First-principles data

[r2SCAN meta-GGA] SnSi3 (Pmn21): calculated band gap = 0.40 eV
[GGA-PBE] ZnAl2ZrN4 (Pm): volume = 12.3 Å³/atom
[PBE+D3(BJ)] LiAg2 (P6/mmm): volume = 17.0 Å³/atom
[PET-OMAD-S (machine-learned potential)] WPtPd (Imm2), -2.4% biaxial strain in the (001) plane: volume = 14.3 Å³/atom
[SevenNet-0 (machine-learned potential)] BeHg2ZnTe4 (Pmm2): shear modulus (Hill average) = 12.32 GPa, Young's modulus (Hill average) = 33.48 GPa
[HSE06 hybrid DFT] Ba2ZrSnO6 (Fm-3m): calculated band gap = 5.83 eV [experimental value: BaZr0.5Sn0.5O3 (alloy, Pm-3m): band gap = 4.2 eV (UV-vis diffuse reflectance at room temperature)]
[PET-OMat-S (machine-learned potential)] Sc3CoB2C2 (Imm2), +1% biaxial strain in the (010) plane: volume = 12.1 Å³/atom
[GGA-PBE] zinc-blende ZnS (F-43m), -1% uniaxial strain along [111]: calculated smallest direct gap = 2.199 eV [experimental value: unstrained ZnS (zinc blende, F-43m): band gap = 3.7 eV]
[DFT-LDA] CoSbO3 (P4mm): largest spin moment on one atom = 2.621 μB
[rSCAN] 2H-aluminum phosphide, pressure: 2 GPa: volume = 20.0 Å³/atom
[GW (G0W0 from LDA)] copper(I) chloride (Fm-3m): calculated smallest direct gap = 3.162 eV [experimental value: CuCl (F-43m): band gap = 3.4 eV (0 K)]
[Stillinger-Weber (force field)] W2Se3S, nanosheet, isotropic in-plane strain of +1.2%: energy relative to the unstrained cell = 4.102 meV/atom, mean in-plane stress, positive in tension = 1.752 N/m
[PBE+D4] Na2HOI (Pnma): electron effective mass = 0.39 m_e
[PW91] Hf4MoN5 (R-3m): calculated band gap = 0.00 eV
[PBE+D3(BJ)] Sb2Te3 (R-3m), -3% biaxial strain in the (0001) plane: lowest optical phonon at the zone centre (negative if imaginary) = 51.56 cm⁻¹
[r2SCAN meta-GGA] Ru3Ir2Co (P-3m1), +0.75% strain applied along the [0001] axis: density of states within about 0.2 eV of the Fermi level = 0.979 states/eV per atom, spin polarisation near the Fermi level = -5.91 %, largest spin moment on one atom = 1.913 μB
[GGA-PBEsol] MoNbTi2O8 (C2/m): shortest distance from O to its first shell of neighbours = 1.956 Å, longest distance from O to its first shell of neighbours = 2.030 Å
[GLLB-SC] tantalum nitride (I41md), +2% (001) biaxial strain: hole mass (harmonic mean over directions) = 0.233 m_e
[GGA-PBEsol] ScInN2 (R-3m): elastic constant C13 = 101.8 GPa, elastic constant C33 = 358.8 GPa, elastic constant C44 = 85.78 GPa
[HSE06@PBE] wurtzite gallium phosphide (P63mc), -2.4% strain applied along the [0001] axis: calculated band gap = 1.90 eV [experimental value: GaP (wurtzite, P63mc): band gap = 2.13 eV (nanostructure, 4 K)]
[GGA-PBE] Co3Ni2Si10 (C2/m), +3% strain applied along the [010] axis: volume = 13.1 Å³/atom
[PET-OMat-S+D3(BJ) (machine-learned potential)] Rb2Ni3S4 (Fmmm), -1.5% strain applied along the [010] axis: volume = 21.2 Å³/atom
[HSE06@PBE] ZrSSe, nanosheet: ionization potential = 6.37 eV
[GGA-PBEsol] Y4MgZnS8 (F-43m), +1.5% uniaxial strain along [111]: energy relative to the unstrained cell = 1.302 meV/atom, uniaxial stress, positive in tension = 1.228 GPa